| compound | symmetry | case | method | remark | result | experiment |
|---|---|---|---|---|---|---|
| monoclinic ordered RuCoSi0.75Ge0.25 | Pm, no. 6 | - | PET-OMat-S (machine-learned potential) | - | B_0 217 GPa | - |
| Na2H4InO4Br | P4/nmm | on the lattice of Na2H4InO4Cl | HSE06 | - | theoretical minimum vertical band gap 4.814 eV | - |
| hexagonal Ni7Ge | P-6m2, no. 187 | - | r²SCAN | doubtful | C44 60.58 GPa; VRH Poisson's ratio 0.328; aggregate compressional wave velocity V_P 5.831 km s⁻¹; shear sound speed (polycrystalline) 2.951 km s⁻¹; Debye temperature from elastic constants 445.3 K | - |
| δ-MoN | P6_3mc, no. 186 | - | PBEsol | - | lattice parameter along the a axis 5.684 Å; unit cell dimension c 5.620 Å; ρ 9.289 g cm⁻³; average nearest-neighbor distance ⟨d_NN⟩ 2.131 Å | a = 5.725, c = 5.608 Å (hexagonal, N superlattice); MoN (hexagonal): density = 9.2 g/cm³ (298 K) |
| orthorhombic HfNb2P | Cmcm, no. 63 | - | r²SCAN | - | average volume per atom 17.4 Å3/atom | - |
| cubic LiTiCoSn | F-43m, no. 216 | on the lattice of LiTiRhSn | PBEsol | - | polycrystalline shear modulus in the Voigt-Reuss-Hill approximation 53.01 GPa; E_VRH 131.9 GPa; C11 150.7 GPa; C12 53.66 GPa; C44 56.24 GPa | - |
| chalcopyrite CuBS2 | - | +3.38% shear strain between [110] and [001] | HSE06 | - | theoretical minimum vertical band gap 2.746 eV; strain energy per atom 4.203 meV atom⁻¹; shearing stress 2.828 GPa | unstrained CuBS2 (I-42d): band gap = 3.61 eV (powder, UV-Vis diffuse reflectance) |
| monoclinic NiCr2S4 | C2/m, no. 12 | - | r²SCAN | - | magnetic moment per atom 0.93 μB per atom | - |
| monoclinic SrVO3 | P2_1/m, no. 11 | - | r²SCAN | - | magnetic moment per atom 0.20 μB per atom | - |
| rhombohedral ordered SnS0.2Se0.6Te0.2 | R3m, no. 160 | - | PBEsol | - | lattice parameter along the a axis 4.229 Å; unit cell dimension c 51.59 Å; ρ 6.171 g cm⁻³; average nearest-neighbor distance ⟨d_NN⟩ 2.962 Å; shortest Se–neighbor distance in the first coordination shell 2.969 Å; maximum first-shell bond length around selenium 2.986 Å | - |
| orthorhombic CO2 | Pbcn, no. 60 | - | HSE06+D3 | - | theoretical minimum vertical band gap 8.351 eV | - |
| chalcopyrite CuAlS2 | I-42d, no. 122 | - | LDA | - | C33 130.0 GPa; C44 52.36 GPa; VRH Poisson's ratio 0.323; aggregate compressional wave velocity V_P 6.376 km s⁻¹; shear sound speed (polycrystalline) 3.260 km s⁻¹; Debye temperature from elastic constants 416.8 K | - |